trigonal titanium tantalum gallium carbide (TiTaGaC) (P3̄m1, #164) (-3% equibiaxial strain in (0001)) was studied in r²SCAN, where its lattice strain perpendicular to the (0001) planes equals 2.008 %.
rhombohedral GaBAs₂ (R3m, #160) (external pressure of 2.5 GPa) was studied in PBEsol on HSE06 bands with spin–orbit coupling, where its orientation-averaged electron mobility at 300 K equals 316.0 cm2/V·s, its basal-plane electron mobility at 300 K equals 310.7 cm2/V·s, its c-axis component of the electron mobility tensor at 300 K equals 326.7 cm2/V·s, its 300 K hole mobility μp, avg. over crystal directions equals 1134 cm2/V·s, its hole mobility perpendicular to the c axis at 300 K equals 1450 cm2/V·s and its c-axis μp at 300 K equals 501.1 cm2/V·s.
orthorhombic K₄SiGeP₄ (I222, #23) (uniaxially strained by +1% along [001]) was studied in MGGAC, where its calculated Eg (direct) equals 2.181 eV.
Within OFR2, tetragonal VCo₂Zn intermetallic (P4/mmm, #123) (shear strain of +1.5% between the [110] and [001] directions) is found to have a density of states within about 0.2 eV of the Fermi energy of 1.078 states/eV per atom, a mean Fermi velocity ⟨vF⟩ of 1.773 10⁵ m/s, an elastic strain energy of 0.735 meV atom⁻¹ and a shear stress of 1.395 GPa.
Experiment gives Na3Sb (hexagonal, Na3As type, P63/mmc) a band gap of 1.1 eV (n-type). cubic Na₃Sb (+0.75% equibiaxial strain in (001)) was studied in HSE, where its calculated band-gap energy equals 1.10 eV.
As measured, IrGe (Pnma) has a volume of 15.37 Å³/atom (diffraction). Within r²SCAN, cubic iridium germanide (IrGe) (P2₁3, #198) is found to have a volume of 14.5 Å3/atom.
Within HSE, Rh3AgGa2 (P2/m) is found to have a formation enthalpy of -0.55 eV per atom.
hexagonal titanium oxide (TiO) (P6̄m2, #187) was studied in HISS+SOC (remark: without LO-TO splitting), where its highest Γ-point phonon frequency equals 564 1/cm.
Within DD-r2SCANH, monoclinic AlB₂N₃ (Cm, #8) (external pressure of 4 GPa) is found to have a calculated band-gap energy of 4.75 eV.
triclinic Zn₄Hg₄Se₇S (P1, #1) was studied in HSE, where its electron band mass equals 0.08 m_0.
Within r²SCAN, Cd4Pb2Se3STe2 (C2) (remark: doubtful) is found to have a direction-averaged hole mass mh (harmonic mean) of 0.773 m_0.
Within DFT-LDA, BiSb3S6 (Cm) (at 0.5 GPa) is found to have a volume of 23.7 Å3/atom.